ordered Zn₀.₇₅Cd₀.₂₅S (Pm-3m); HSE (remark: doubtful); computed band gap 0.42 eV [lab value: Zn0.75Cd0.25S (alloy, P63mc): band gap = 3.2 eV (film, optical absorption)]
ScPt₂Zn₂Ga₂ (R-3m); SCAN; computed band gap 0.00 eV
NaMoIn2F6 (Fm-3m); optB86b-vdW; computed band gap 0.70 eV
Ti2PdCoZn2In2 (P-4m2); GGA-PBEsol; computed band gap 0.00 eV
gallium(III) telluride (Imm2); HSE; computed band gap 0.97 eV [lab value: Ga2Te3 (F-43m): band gap = 1.08 eV (optical absorption edge)]
ordered CdS₀.₆Se₀.₄ (I-4m2), uniaxially strained by +2% along [001]; r²SCAN; computed band gap 1.21 eV
Cd3Zn3S2Te4 (P3m1); evGW0@r2SCAN; computed band gap 1.10 eV
Mg2In2I3BrCl2 (Fmmm); TPSSh; computed band gap 2.82 eV
V₂Fe (P-3m1), at a pressure of 2.5 GPa; HSEsol; computed band gap 0.00 eV
K₂Na₂Mg₃ZnP₄ (Fmm2); r²SCAN; computed band gap 1.78 eV
Na3Ag3Sb2 (R-3m); WC; computed band gap 0.23 eV
magnesium sulfide (P6₃/mmc), same cell size and shape as MgSe; DFT-LDA; computed band gap 2.56 eV
Ga₃AlAsSb₃ (Pmm2), (100) in-plane biaxial strain of -2.4%; HLE17; computed band gap 0.53 eV
Cd₃PbSTe₃ (P3m1), same cell size and shape as Cd₃HgSTe₃; GGA-PBEsol; computed band gap 0.79 eV
stannite Ag₂CdSnSe₄; optB88-vdW; computed band gap 0.00 eV
Ge₂BiSbSe₅ (Cm); HISS; computed band gap 0.56 eV
Cu2GaBTe4 (I-4); rev-vdW-DF2; computed band gap 0.51 eV
18R-zinc sulfide; MS-B86bl; computed band gap 2.59 eV [lab value: ZnS (sphalerite, F-43m): band gap = 3.6 eV (at Γ)]
Ca₃PN₃ (P4/mmm); HSE; computed band gap 0.00 eV
InAlBP3 (P3m1); GGA-PBEsol (remark: doubtful: the gap is so narrow that the bands may be crossed or inverted); computed band gap 0.14 eV
SrMg₂TeO₆ (R-3), at a pressure of 10 GPa; DD-RSH-CAM; computed band gap 7.61 eV
ZrTi₂O (Cmmm); OFR2; computed band gap 0.00 eV
KCs₂F₃ (I4/mmm); GGA-PBEsol; computed band gap 3.01 eV
Pd₄Ge (Cmmm); HSE; computed band gap 0.00 eV